crystal	symmetry	system	method	remark	result	measured
Al2BaSe4	#66	-	an estimate of Ce³⁺'s light (r²SCAN+U ΔSCF and a learned potential's force constants, scaled to measurement)	-	estimated energy of Ce³⁺'s 5d-4f emission 3.08 eV	-
2H-BaNiO3 (10-10)	-	-	r²SCAN+rVV10	-	semilocal electron affinity 2.45 eV; semilocal ionisation energy 4.08 eV	-
CuTe4Y5 (0 0 1)	#87	-	r²SCAN+rVV10	-	work function 3.3 eV	-
Na3SnO3(NH2)	P-1	-	r2SCAN	-	formation energy -1.2 eV/atom	-
Ga3IrN20O56 (1 1 -1)	#1	-	r2SCAN	perhaps lowered by a distortion	surface energy 0.1 J/m2	-
CuHfIr	#63	-	r2SCAN	-	bulk modulus 196 GPa	-
Ge5Te6	C2/m	(10-1) surface	r2SCAN	-	surface energy 0.2 J/m2	-
Er3In4Li	#123	-	r²SCAN+rVV10	-	density 8.61 g/cm³; energy above competing phases 10 meV/atom; states at Fermi level 0.42 per eV per atom	-
GeSc2Te4	#12	neutral tellurium vacancy, at the Te-rich extreme	r²SCAN+rVV10	-	formation energy 2.9 eV	-
Al6MoTi	#123	interstitial chlorine	r2SCAN	with the framework broken	binding energy of one added Cl atom -4.26 eV	-
La4NZn2	#12	-	r2SCAN	-	density 6.36 g/cm³; energy above competing phases 52 meV/atom; cohesive energy 3.96 eV/atom; states at Fermi level 0.76 per eV per atom	-
HfRe2	P63/mmc	-	r2SCAN	-	density 17.88 g/cm³; energy above competing phases -129 meV/atom; cohesive energy 7.52 eV/atom; states at Fermi level 0.67 per eV per atom	-
As3FeO9	#9	-	r²SCAN+U	-	largest atomic moment 4.06 μB; magnetisation 0.00 T; lead of parallel spins over the best other order -4 meV per magnetic atom	-
BCu2InTe4	#82	-	a search for surface states (r²SCAN)	may differ on a face or cut of like energy	calculated reach of empty surface states into the gap 0.26 eV; calculated reach of filled surface states into the gap 0.00 eV; calculated part of the gap that surface states fill 0.26 eV	-
Zn2Sn2As3P	C2	(310) surface	r²SCAN+rVV10	-	surface energy 0.9 J/m2	-
TiNb4Mo3	Im-3m	-	r2SCAN	-	shear modulus 32 GPa; Young's modulus 91 GPa	-
heideite (FeS4Ti2)	-	-	r2SCAN	-	largest atomic moment 3.05 μB; magnetisation 0.21 T; size of the spin polarisation at Fermi level 65 %; lead of parallel spins over the best other order 9 meV per magnetic atom	-
AsNaO5Ti	#14	-	r²SCAN+rVV10	-	bulk modulus 91 GPa	-
Hf7Mg16MoO32	#12	-	r2SCAN	-	volume 13 Å³/atom	-
orthorhombic GeS	#62	-	r²SCAN+rVV10	-	bulk modulus 31 GPa	bulk modulus = 40.7 GPa (alpha-SnS type)
B4Co4MgSc (1 0 0)	#11	without spin polarization	r2SCAN	-	surface energy 2.0 J/m2	-
F5SrY	#15	-	PBEsol, at the ground state's structure	-	estimated depth of Ce³⁺'s 5d level below the conduction band 1.23 eV	-
BaCuLaSe3 (0 0 1)	#62	-	HSE06, as a correction to r²SCAN+rVV10	-	ionisation energy by HSE06 3.41 eV; electron affinity by HSE06 1.48 eV	-
AgBr32Cd8In15 (2 2 -1)	#8	-	r2SCAN	-	surface energy 0.1 J/m2	-